Simulation summary

| crystal | symmetry | system | theory | remark | result | expt. |
|---|---|---|---|---|---|---|
| Tl4ThTe4 | C2/m | substitutional iodine impurity at the tellurium site (ITe) | a hydrogen-like model (on r²SCAN's band mass) | a hydrogen-like estimate | donor transition level of the dopant below the conduction-band minimum 0.01 eV; deepest defect level measured from the nearest band edge 0.01 eV | - |
| TlPrTe2 | R-3m | - | HSE06 | 4f levels left out | calculated energy band gap 0.98 eV | - |
| Bi4HgSe7 | C2/m | - | r²SCAN+rVV10 | - | bulk modulus 38 GPa | - |
| UPtZn(102) | Pnma | - | r2SCAN | - | surface energy σ 1.37 J/m2 | - |
| Sr2Cu6As5 | I4/mmm | - | r2SCAN | - | magnetic moment per atom 0.00 μ_B/atom | - |
| Ca4Bi6O13 | Amm2 | - | r2SCAN | - | formation energy -1.99 eV atom⁻¹ | - |
| uranium digermanide | Cmmm | - | r2SCAN | - | maximum on-site magnetic moment 2.19 μ_B; μ_0M 0.00 T; modulus of the electron spin polarization P(E_F) 0.00 %; energy gain of the FM state over the most stable alternative spin configuration -88 meV per magnetic atom | ordered moment = 1.4 μB (orthorhombic, for U, quoted from earlier experiment), saturation magnetisation = 0.24 T |
| Pr2Co2Al | Immm | - | r2SCAN | 4f moments left out | maximum on-site magnetic moment 1.53 μ_B; μ_0M 0.26 T; modulus of the electron spin polarization P(E_F) 5 %; energy gain of the FM state over the most stable alternative spin configuration 20 meV per magnetic atom | - |